First-principles data

At the hybrid DFT (HSE06) level, orthorhombic F2 Ge1 O4 V2 [Pnma] shows an ε_inf of 3.50, a RI of 1.87, a birefringence of 0.037, a sub-bandgap reflectance of 0.092 and an electronic part of the polarisability (αel) of 11.2 Å³ per formula unit.
At the hybrid DFT (HSE06) level, tetragonal Ca1 Mg1 P4 Si2 [I-4] shows an ε_inf of 8.17, a RI of 2.86, a birefringence of 0.078, a sub-bandgap reflectance of 0.232 and an electronic part of the polarisability (αel) of 28.6 Å³ per formula unit.
At the hybrid DFT (HSE06) level, BiCrO4 [Cmcm] shows an ε_inf of 4.83, a RI of 2.20, a birefringence of 0.214, a sub-bandgap reflectance of 0.140 and an electronic part of the polarisability (αel) of 12.1 Å³ per formula unit.
At the hybrid DFT (HSE06) level, MgZnTe2 [Pmc21] shows an ε_inf of 6.01, a RI of 2.45, a birefringence of 0.035, a sub-bandgap reflectance of 0.177 and an electronic part of the polarisability (αel) of 18.4 Å³ per formula unit.
According to hybrid DFT (HSE06), triclinic Ag2 Ba1 S1 Sn1 Te3 [P1] has an ε_inf of 7.76, a RI of 2.78, a birefringence of 0.285, a sub-bandgap reflectance of 0.222 and an electronic part of the polarisability (αel) of 41.4 Å³ per formula unit.
At the DFT (r2SCAN) level, Bi2Si2O7 [C2/m] shows an ε_inf of 3.97, a phonon contribution to the static permittivity of 13.8, a RI of 1.99, a birefringence of 0.144, a sub-bandgap reflectance of 0.110 and an electronic part of the polarisability (αel) of 18.1 Å³ per formula unit.
At the hybrid DFT (HSE06) level, orthorhombic Ca2 Ga2 O5 [Ima2] shows an ε_inf of 3.44, a RI of 1.85, a birefringence of 0.023, a sub-bandgap reflectance of 0.090 and an electronic part of the polarisability (αel) of 11.6 Å³ per formula unit.
At the r2SCAN and r2SCAN+rVV10 level, beta-gallium monosulfide [P6_3/mmc] shows an ε_inf of 5.93, a phonon contribution to the static permittivity of 2.20, a RI of 2.43, a birefringence of 0.320, a sub-bandgap reflectance of 0.174 and an electronic part of the polarisability (αel) of 6.39 Å³ per formula unit. Experimentally, it has an electronic permittivity of 7.2 (in the basal plane, at 295 K, by far-infrared transmission, on a single crystal) and a refractive index of 2.715 (at 633 nm).